compound & symmetry & system & theory & remark & result & measured \\
\hline
MnFePd$_{3}$Ni$_{3}$ & P4mm, #99 & - & DFT (PBEsol) & - & calculated E$_{gap}$ 0.00 eV & - \\
GaAlN$_{2}$ & Pca2$_{1}$, #29 & - & MACE-MPA-0 (machine-learned potential) & - & V/N 11.2 Å3/atom & - \\
ScZr$_{2}$In$_{3}$ (100) & Cmmm, #65 & 6.6 Å slab & DFT (PBEsol) & - & calculated E$_{gap}$ 0.00 eV & - \\
Hf$_{2}$GaN & R3m, #160 & neutral gallium antisite on the hafnium site (GaHf) (site 1 of 2), 28 atoms/cell & DFT (PBEsol) & - & electronic density of states near the Fermi level (within about 0.4 eV) 0.343 states/eV per atom & - \\
CsMgInAs2 & C2/m & - & mBJ & - & calculated max. energy gap near E$_{F}$ 1.544 eV; calculated energy of the lowest unoccupied state relative to the highest occupied state 1.544 eV & - \\
ZnAl$_{5}$S$_{8}$ & I$\bar{4}$m2, #119 & neutral vacancy on the sulfur sublattice (VS) (next to 3 Al and 1 Zn), 28 atoms/cell & hybrid DFT (HSE06) & - & electronic density of states near the Fermi level (within about 0.4 eV) 0.136 states/eV per atom & - \\
Au4In3Sn3 & P3m1 & - & PET-OMat-S (machine-learned potential) & - & formation energy -0.22 eV atom⁻¹ & - \\
Pt4Cu3Al3 & P3m1 & (11-20) surface, 4.2 Å film & DFT (PBEsol) & - & surface energy per unit area 1.53 J/m² & - \\
MgScAu & P-62m & - & hybrid DFT (HSE06) & - & electronic density of states near the Fermi level (within about 0.4 eV) 0.657 states/eV per atom & - \\
AuBiAs (001) & P2$_{1}$3, #198 & 13.1 Å slab & BEEF-vdW & - & E$_{vac}$ − E$_{F}$ 4.49 eV & - \\
TaWS$_{3}$Se & Cm, #8 & 2D slab, 3-layer & DFT (LDA) & doubtful & E$_{vac}$ − E$_{F}$ 6.08 eV & - \\
wolframite-type FeVO$_{4}$ & P2/c, #13 & - & hybrid DFT (HSE06) & not the ground state & maximum atom-resolved spin moment 4.067 μB & FeVO4 (P-1): ordered moment 4.51 μB (for Fe, the largest of three sites, along the ellipse's major axis, at 2 K, by neutron diffraction) \\